Simulation summary

1. WSe2 (P63/mmc), constrained to the WS2 lattice: r²SCAN computed direct band gap 1.628 eV; vs lab value: unstrained WSe2 (2H, P63/mmc): smallest direct gap 1.73 eV
2. ScGa2BN4 (Pm): mBJ computed direct band gap 3.613 eV
3. LiCl (P63/mmc): GLLB-SC computed direct band gap 10.28 eV; vs lab value: LiCl (Fm-3m): band gap 9.33 eV
4. HfSn3O8 (I-42m): LDA computed direct band gap 1.887 eV
5. GaS, 2D sheet: HSE06@PBE computed direct band gap 3.331 eV
6. Cd6Se5Te (P3m1): PBE0 computed direct band gap 1.551 eV
7. beta-MoSi2 (P6222): HSE computed direct band gap 1.107 eV
8. Ti3ZrO8 (Pm), constrained to the Ti3GeO8 lattice: GGA-PBEsol computed direct band gap 3.320 eV
9. Zn2Hg2Se3Te (Pm), under 8 GPa pressure: PBEsol+U computed direct band gap 0.408 eV
10. SnSSe, sheet: HSE06@PBE computed direct band gap 2.162 eV
11. AgGaSeS (I212121): PBE0@PBE computed direct band gap 2.508 eV; vs lab value: AgGaSeS (alloy, I-42d): band gap 2.33 eV (nanostructure, UV-vis absorption edge extrapolation)
12. BaZnSeTe (R3m), constrained to the SrZnSeTe lattice: GGA-PBEsol computed direct band gap 1.108 eV
13. Zn4SSe2Te (P3m1), +0.8% isotropic strain within the (0001) plane: GW (G0W0@PBE) computed direct band gap 1.230 eV
14. BiFe2AlO6 (R3), -0.8% isotropic strain within the (0001) plane: SCAN computed direct band gap 1.441 eV
15. Mg3CdZn2O6 (P3m1): LDA computed direct band gap 0.696 eV
16. Si7Ge (Cm): HSE06@PBE computed direct band gap 1.237 eV
17. In3AlP2As2 (Cm): HSE06@PBE computed direct band gap 1.281 eV
18. B2PN (P-4m2), under biaxial strain of -2.4% in the (001) plane, other dimensions fixed: GW (G0W0@PBE) computed direct band gap 1.156 eV
19. MgZnSi2O6 (R3): HSE06@PBE computed direct band gap 6.787 eV
20. Rb3As5O9 (P31m): GGA-PBE computed direct band gap 3.101 eV
21. InI (Cmcm): r²SCAN computed direct band gap 1.616 eV
22. chalcopyrite ZnGeP2 (I-42d): PW91 computed direct band gap 1.373 eV; vs lab value: smallest direct gap 2.37 eV (chalcopyrite, 298 K)
23. Zr2S3Se, 2D sheet: GGA-PBE computed direct band gap 0.894 eV
24. rutile SnO2 (P42/mnm): PBE0@PBE computed direct band gap 3.692 eV; vs lab value: band gap 3.47 eV (298 K)